Simulation summary

| compound | symmetry | case | experiment | theory | remark | result |
|---|---|---|---|---|---|---|
| hexagonal BaCs3SbTe | P-6m2 | - | - | HSE06 | - | calculated Eg (direct) 1.65 eV |
| monoclinic Zr2NaN3 | Cm | - | - | r2SCAN | - | static relative permittivity 73.0 |
| Be4WO7 | F-43m | - | - | r2SCAN's bands fitted to HSE06's (with spin-orbit coupling) | - | SOC-included HSE06 gap of the input bands 4.01 eV |
| MgC2 | P42/mnm | - | density 2.1 g/cm³ (tetragonal) | r2SCAN | - | crystal density 2.10 g/cc; energy relative to competing phases 310 meV atom⁻¹; E_coh per atom 5.34 eV per atom |
| tetragonal AlLaCaO4 | I4mm | - | - | r2SCAN | - | total magnetic moment per atom 0.00 μB/atom |
| orthorhombic TaHg4Cl6 | Ama2 | - | - | r2SCAN+rVV10 | - | intermediate-to-maximum principal plasma frequency ratio 0.64 |
| cubic WSc2N4 | Fd-3m | temperature: 300, grain: 50 | - | r2SCAN | - | phonon thermal conductivity κph in the direction where it is highest, from the Boltzmann equation with r2SCAN at room temperature 19.19 W/(m·K); lowest directional κL at room temperature (r2SCAN, phonon BTE) 19.19 W/(m·K); max/min LTC anisotropy at room temperature (DFT-r2SCAN + BTE) 1.00; isotropic average of the lattice thermal conductivity tensor at room temperature without isotopic disorder (phonon Boltzmann equation, r2SCAN meta-GGA) 19.27 W/(m·K); mean relative spectral width of the phonon modes at room temperature from Boltzmann transport theory at the r²SCAN level 1.5 %; proportion of κL due to wave-like phonon tunnelling at room temperature (Boltzmann equation, r2SCAN) 2 % |
| orthorhombic Na2CsPS4 | Pmn21 | - | - | r2SCAN+rVV10 | - | energy relative to competing phases 38 meV atom⁻¹ |
| monoclinic Ga2TeSe2 | Cc | - | - | r2SCAN | - | total magnetic moment per atom 0.00 μB/atom |
| tetragonal Ba2PoO4 | I4/mmm | - | - | a calculation of effective masses (r2SCAN on HSE06's structure, without spin-orbit coupling) | - | average hole effective mass (r2SCAN) 0.13 m0; electron density-of-states effective mass 0.32 m0; smallest principal value of the conduction-band effective mass tensor 0.11 m0; heaviest principal electron mass 0.55 m0; energy of the next band above the CBM at the same k-point, relative to the CBM 0.70 eV; m*_DOS,h 0.66 m0 |
| Li2Ca2(CO3)3 | R3 | - | - | PBEsol | - | strongest IR peak position 1406 cm⁻¹; IIR of the most intense line 6802 km/mol per formula unit; volume-normalized sum of all IR mode intensities 63.54 km/mol per Å³; strongest IR peak intensity normalized to the sum of all IR intensities 60 %; highest zone-centre vibrational wavenumber excluding the longitudinal-optical (LO) shift 1430 cm⁻¹ |
| monoclinic SrBaNa3N | P21/m | - | - | r2SCAN | - | volume 35.8 Å³/atom |
| ThOS | P4/nmm | - | band gap 2.22 eV (single crystal, single-crystal optical absorption) | HSE06 | - | calculated bandgap energy 2.00 eV |
| trigonal Ir3RuB | P3m1 | - | - | PBEsol, from the Fermi surface | - | mean free-carrier plasma frequency ωpl 6.95 eV |
| ilmenite-type lithium metaniobate | - | - | LiNbO3 (R3c): smallest direct gap 4.0 eV (single crystal, 298 K, direct transition) | PBEsol | - | calculated Eg (direct) 3.97 eV |
| orthorhombic InAuBaSb | Cmcm | - | - | r2SCAN+rVV10 | - | formation energy from the elements -0.77 eV per atom |
| cubic rubidium tetrahydridoborate | F-43m | - | RbBH4 (Fm-3m): formation enthalpy -246 kJ/mol (298 K) | r2SCAN | - | formation energy from the elements -0.45 eV per atom |
| tetragonal Mg6SiN2Se | P4/mmm | - | - | HSE06 | - | calculated Eg (direct) 0.65 eV; crystal density 3.10 g/cc |
| tetragonal RhNi2H3 | I4/mmm | - | - | r2SCAN | - | lowest optical phonon frequency 67 cm⁻¹; highest zone-centre vibrational wavenumber excluding the longitudinal-optical (LO) shift 1055 cm⁻¹; vibrational frequency of H with all other atoms fixed 579 cm⁻¹ |
| trigonal BeZnCaN2 | P3m1 | - | - | r2SCAN, averaged at 300 K | - | average hole effective mass 0.67 m0 |
| tetragonal Zn4Ba | I4/mmm | - | - | r2SCAN | - | volume 21.8 Å³/atom |
| tetragonal Sn7Sc2 | I-4m2 | - | - | r2SCAN, from the optical spectrum | - | intraband plasma energy ħω_p 4.71 eV |
| orthorhombic BaI2·H2O | Pnma | - | formation enthalpy -1.589 eV/atom (298 K) | r2SCAN+rVV10 | - | formation energy from the elements -1.63 eV per atom |
| TlP2ON3 | Ima2 | - | - | r2SCAN | - | volume 13.5 Å³/atom |
| tetragonal Cu4SrBaO4 | I-4m2 | - | - | r2SCAN with independent particles and HSE06's gap, where absorption reaches 1 per μm | by direct transitions alone, 0.19 eV above the indirect gap | absorption onset (α = 1 μm⁻¹) 3.03 eV |
| HgTi2Si2N5 | R-3m | - | - | PBEsol | - | total magnetic moment per atom 0.00 μB/atom |
| tetradymite-type Sb2Te2Se | - | - | - | vdW-DF3-opt2 | - | energy relative to competing phases -13 meV atom⁻¹; electronic density of states at the Fermi level N(EF) 0.00 per eV per atom |
| tetragonal Zr5LiTe4 | I-4 | - | - | r2SCAN+rVV10 | - | formation energy from the elements -0.94 eV per atom |
| Li3VO4 | P63mc | - | - | r2SCAN | - | formation energy from the elements -2.55 eV per atom |
| tetragonal Au2SrSi2 | I4/mmm | - | - | PBEsol | - | ω_log 12.6 meV; λL (clean limit) 42 nm; intrinsic coherence length ξ0 2668 nm; λ⟨ω²⟩ 187 meV² |
| K3P4F3 | P2/m | - | - | HSE06 | - | calculated Eg (direct) 1.42 eV |
| TeS | P3221 | - | - | r2SCAN+D4 | - | crystal density 4.53 g/cc; energy relative to competing phases 50 meV atom⁻¹ |